First-principles data

When LaTaO4 [P-4m2, no. 115] is calculated with DFT-LDA, the computed energy gap is 1.90 eV.
We ran GGA-PBE on AuBiZr2O6 [P4/mmm, no. 123] (at 3 GPa) and found that its V/N is 13.8 Å³ per atom.
We ran GGA-PBE on PbTiO3 [Amm2] (-1% biaxial strain in the (001) plane) and found that its strain energy is 2.408 meV atom⁻¹ and its avg. in-plane stress (+ = tension) is -3.008 GPa.
When willemite-II Si3N4 [I-43d, no. 220] (+1.12% shear strain between [001] and [110]) is calculated with GGA-PBE, the strain energy is 0.804 meV atom⁻¹ and the shear stress σ_s is 2.353 GPa.
When Ni [Im-3m] is calculated with GGA-PBE (remark: doubtful: the cell is unstable against strain in DFT), the C11 is 133.1 GPa, the C12 is 212.2 GPa and the C44 is 148.1 GPa.
We ran MACE-MPA-0 (machine-learned potential) on CoRuAl2 [P4/mmm, no. 123] (-3% uniaxial strain along [001]) and found that its lowest q = 0 optical phonon frequency ν_opt (minus sign if imaginary) is 169.5 cm-1.
When TiMoSi4 [Amm2, no. 38] is calculated with GGA-PBEsol, the formation energy from the elements is -0.43 eV atom⁻¹.
When SrGeCrNbO6 [F-43m, no. 216] is calculated with GGA-PBE, the density ρ is 5.448 g cm⁻³, the mean NN distance is 2.125 Å, the unit cell dimension a is 7.879 Å and the average of the 12 shortest interatomic distances from the Ge site is 2.786 Å.
When LuInN2 [P4/mmm, no. 123] is calculated with PET-OMAD-S (machine-learned potential), the V/N is 12.7 Å³ per atom.
When TiWO5 [I4mm] is calculated with DFT-LDA (remark: doubtful), the mean NN distance is 1.840 Å.
In the lab, Au (Fm-3m) shows a volume of 16.96 Å³/atom (diffraction). When bcc Au is calculated with r²SCAN, the V/N is 17.7 Å³ per atom.
When Ba2SnZrO6 [P4/mmm, no. 123] is calculated with rigid-ion Morse (force field), the C44 is 89.40 GPa.
When a 2D sheet of In2GaSe3 (+1% uniaxial strain along a shortest lattice vector, other dimensions held) is calculated with WC, the electron effective mass m* is 0.17 m_e.
In the lab, NbN (hexagonal epsilon-NbN, P63/mmc) shows a bulk modulus of 373.3 GPa (ceramic, 300 K, ultrasonic interferometry). We ran PET-OMAD-S (machine-learned potential) on δ′-NbN [P63/mmc] and found that its B_0 is 294 GPa.
When MoFeGa [I4mm, no. 107] is calculated with PET-OMat-S (machine-learned potential), the Voigt–Reuss–Hill shear modulus is 90.71 GPa, the Hill Young's modulus E_H is 233.4 GPa, the C11 is 287.7 GPa, the C12 is 116.3 GPa, the C13 is 146.9 GPa and the C33 is 245.0 GPa.
In experiments on AlN (F-43m), the highest zone-centre phonon is 646 cm⁻¹ (film, infrared spectroscopic ellipsometry). We ran DFT-LDA on AlN (remark: without LO-TO splitting) and found that its highest Γ-point phonon frequency is 730 cm-1.
We ran PET-OMat-S (machine-learned potential) on TiCr3N2 [Imm2, no. 44] (remark: doubtful: it relaxed to a cell whose proportions differ from the given one's by over 8%) and found that its V/N is 10.5 Å³ per atom.
When GeSSe [C2/m, no. 12] is calculated with r²SCAN+D3(BJ), the V/N is 21.4 Å³ per atom.
When GaAlP2 [R3m, no. 160] (+2.4% biaxial strain in the (0001) plane) is calculated with GFN1-xTB (tight binding), the V/N is 22.7 Å³ per atom.
When a 2D sheet of GeSc2Te4 (+1.6% uniaxial strain along a shortest lattice vector) is calculated with GGA-PBEsol, the conduction band minimum below the vacuum level is 4.56 eV.
When NaLiZr4O8 [F-43m] is calculated with LAK, the DOS near E_F (about ±0.4 eV) is 0.262 states/eV per atom.
When InScN2 [R3m, no. 160] is calculated with PET-MAD-S 1.6+D3(BJ) (machine-learned potential) (remark: without LO-TO splitting), the highest Γ-point phonon frequency is 585 cm-1.
We ran GGA-PBEsol on FeNiB2 [Pmn21] (-1% biaxial strain in the (001) plane) and found that its longest Ni bond length in the first coordination shell is 2.149 Å and its lattice strain Δd/d_0 of the (001) planes is 0.847 %.
When Ge3Si3N8 [R3, no. 146] (-1% biaxial strain in the (0001) plane) is calculated with GGA-PBE, the computed energy gap is 2.96 eV.